DFT results

We ran the study of a defect in HSE06 (with r2SCAN's lattice and size correction) on the $\mathrm{O_{N}}$ defect in AgPN$_{2}$ in I-42d, #122 and found that its HSE06 oxygen donor ionization energy is 0.97 eV, its HSE06 acceptor ionisation energy of the defect, measured from the top of the valence band is 2.39 eV and its HSE06 trap depth of the deepest defect level, relative to the nearest band edge is 0.97 eV.

When the (111) surface of W2Fe2GaSb in I-42d (no spin) is calculated with r2SCAN+rVV10 (remark: may be polar), the specific surface energy is 2.9 J/m^2.

We ran DFT (r2SCAN) on CrVO4-type AlPO$_{4}$ and found that its bulk modulus B$_{0}$ is 135 GPa. As measured, it has a bulk modulus of 118 GPa.

We ran DFT (r2SCAN) on Ti19Ge2S36 in P-3m1 and found that its theoretical bandgap energy is 0.0 eV.

We ran DFT (r2SCAN) on NaLa$_{12}$Sn$_{2}$VO$_{24}$ in P1, #1 and found that its theoretical bandgap energy is 1.2 eV.

When half-Heusler ZrCoSb in F-43m is calculated with r2SCAN+rVV10, the net magnetic moment μ is 0.0 μB per atom.

We ran DFT (r2SCAN) on Li2CoN in P-3m1 and found that its density is 3.34 g/cm3 and its cohesion energy is 3.55 eV per atom.

When the copper niobium silicide Cu$_{2}$NbSi in Cmcm, #63 is calculated with DFT (LDA), the net magnetic moment μ is 0.0 μB per atom.

When perovskite DyFeO$_{3}$ is calculated with r2SCAN+U (remark: 4f moments left out), the net magnetic moment μ is 0.0 μB per atom.

When the (11-20) Na$_{3}$SeS$_{2}$ surface in P321, #150 is calculated with r2SCAN+rVV10, the specific surface energy is 0.4 J/m^2.

When half-Heusler MnNiSb in F-43m, #216 is calculated with DFT (r2SCAN), the modulus of rigidity is 56 GPa and the elastic modulus is 144 GPa.

When a (11-20) slab of indium aluminum arsenide In$_{4}$AlAs$_{5}$ in R3m, #160 is calculated with r2SCAN+rVV10, the VBM depth below vacuum is 5.2 eV.

When a (20-23) slab of aluminum tantalum nitride Al$_{3}$TaN$_{4}$ in P6$_{3}$mc, #186 is calculated with DFT (r2SCAN) (remark: may be polar), the specific surface energy is 2.3 J/m^2.

When Ti$_{4}$C$_{3}$As in P6$_{3}$/mmc, #194 is calculated with DFT-PBEsol, the cell volume per atom is 11 Å3/atom.

When Na$_{2}$ZnGeO$_{4}$ in Pc, #7 (element: Na) is calculated with DFT (r2SCAN), the sodium binding energy (weakest-bound atom) is 4.73 eV, the deinsertion voltage for the most easily removed sodium atom is 4.73 V, the decrease in cell volume on removing the least strongly bound Na atom is -2.2 Å3, the ΔM$_{tot}$ of the cell on removal of one Na atom is 1 μ_B and the onset potential for sodium extraction is 4.73 V.

We ran DFT (r2SCAN) on CaSiN$_{2}$ in I-42d, #122 and found that its hole self-trapping energy is 0.30 eV and its position of the hole polaron level relative to the valence band edge is 1.11 eV.